Crystal  Symmetry  System  expt.  Theory  Remark  Result
Cr4CN3  Cmmm, orthorhombic  -  -  PBEsol  not the ground state  mass density 6.554 g/cm³; average nearest-neighbor distance 2.004 angstrom; unit cell dimension a 5.734 angstrom; cell parameter along the b axis 8.093 angstrom; c 2.861 angstrom; mean nearest-neighbour (NN) distance of chromium for a coordination number of 6 2.025 angstrom
GeSb2Se4  -  2D sheet, bilayer, 0° twist, Se over deeper-lying Se  -  LDA  doubtful  work function φ 5.8 eV
Ta2WCo  Fm-3m, cubic  -  -  PBE  -  magnetization M 0.3 μB/atom
Hf2Zr2H7O  Cmm2  1 + 1 superlattice  -  SCAN  doubtful  density of states within about 0.4 eV of the Fermi energy 0.283 states/eV per atom
Sc2AlGaN4  P3m1, trigonal  periodic 3/3 multilayer  -  PBEsol  -  formation energy per atom -1.3 eV atom⁻¹
diamond-cubic Ge  Fd-3m  -  volume = 22.63 Å³/atom (298 K, diffraction)  PET-OMat-S (machine-learned potential)  -  V/N 24 Å3/atom
tungsten(IV) sulfide  -  2D sheet, 180°-twisted bilayer with S in the hollow position  -  LDA  -  VBM depth below vacuum 5.5 eV
Nb3AsP2  Imm2, orthorhombic  -  -  PBEsol  -  density of states within about 0.4 eV of the Fermi energy 0.285 states/eV per atom